Computed values

1. HfTi2P(130) surface (space group Cmcm, orthorhombic): r²SCAN r2SCAN molecular adsorption energy of NH3 -1.22 eV
2. Ga2Ti5N3 (space group R-3m), interstitial F: r²SCAN interstitial fluorine binding energy 2.07 eV, relaxation volume of one F interstitial 7.2 Å^3, change in the cell's net magnetic moment due to a single fluorine interstitial 0.00 μ_B
3. Ce3SbAs2 (space group Immm, orthorhombic): r2SCAN+rVV10 (remark: the magnetic order is undecided) net magnetic moment μ 0.0 μB/atom
4. niobium monoboride (space group Fm-3m, cubic), no spin: r²SCAN theoretical density 7.03 g/cm3, cohesive energy 6.99 eV per atom, Fermi-level density of states 0.195 per eV per atom [lab value: NbB (Cmcm): density 7.5 g/cm³ (theoretical (X-ray) density)]
5. HoSeBr (space group Pmmn, orthorhombic), Li interstitial (Li_i): a hydrogen-like model (on r2SCAN+rVV10's band mass) (remark: a hydrogen-like estimate; 4f levels left out) donor ionization energy 0.08 eV, depth ΔE of the deepest defect level from the closer of E_c and E_v 0.08 eV
6. HfBi2 (space group Pnnm, orthorhombic): r²SCAN modulus of rigidity 41 GPa, Young's modulus 104 GPa
7. Li2PdO2 (space group Immm, orthorhombic): r²SCAN calculated smallest direct band-gap energy E_g,dir 2.15 eV
8. BiAlSe3 (space group Ama2, orthorhombic), neutral vacancy on the Se sublattice (VSe): r2SCAN+D4 net magnetic moment of the vacancy supercell relative to the pristine supercell 0.00 μ_B
9. ScAu (space group Pm-3m): r²SCAN ΔH_f -0.9 eV per atom [lab value: formation enthalpy -152 kJ/mol]
10. Mg4ZnSe5 (space group Cmc21): HSE06 net magnetic moment μ 0.0 μB/atom
11. LiHg3(20-21) surface (space group P63/mmc, hexagonal): r²SCAN surface energy γ 0.4 J/m²
12. MgNiIn(011) surface (space group Fddd, orthorhombic), no spin: PBEsol surface energy γ 1.1 J/m²
13. lithium nitridotungstate (space group P42/nmc, tetragonal): r²SCAN ΔH_f -0.9 eV per atom
14. half-Heusler HfCoBi (space group F-43m, cubic): r2SCAN+rVV10 modulus of rigidity 76 GPa, Young's modulus 193 GPa
15. AlGeTe (space group R-3m, rhombohedral): r²SCAN formation energy of the most stable exchange antisite pair 1.14 eV
16. TiVO3(01-12) surface (space group R-3, rhombohedral): RPBE adsorption energy of atomic nitrogen at the GGA-RPBE level 0.32 eV